DFT results

| compound | symmetry | system | theory | result | experiment |
|---|---|---|---|---|---|
| MoS3 | P6_3, No. 173 | - | PBEsol+DMFT | largest lasting moment of a d shell in the paramagnet 0.058 μB; largest instantaneous moment of a d shell 1.748 μB | - |
| MgAuZn2 | I4/mmm, No. 139 | - | PET-MAD-S 1.6 (machine-learned potential) | volume 15.8 Å³/atom | - |
| ilmenite-type ZnSnO3 | R-3, No. 148 | under biaxial strain of +3% in the (0001) plane | HSE06 | calculated smallest direct gap 3.082 eV | unstrained ZnSnO3 (R-3): band gap = 3.7 eV (powder, optical absorption) |
| Mg2HfZn3 | P4/mmm | - | MS1 | formation energy -0.16 eV/atom | - |
| NaVOCl4 | C2 | - | HSE06+D3(BJ) | volume 20.7 Å³/atom | - |
| PbCd3S4 | I-42m, No. 121 | - | SevenNet-0+D3(BJ) (machine-learned potential) | bulk modulus 50 GPa | - |
| Ca2HgI4 | R-3m, No. 166 | - | HSE06 | calculated band gap 3.96 eV | - |
| CdTaN2 | I41/amd | - | PBEsol | density of states within about 0.2 eV of the Fermi level 0.452 states/eV per atom | - |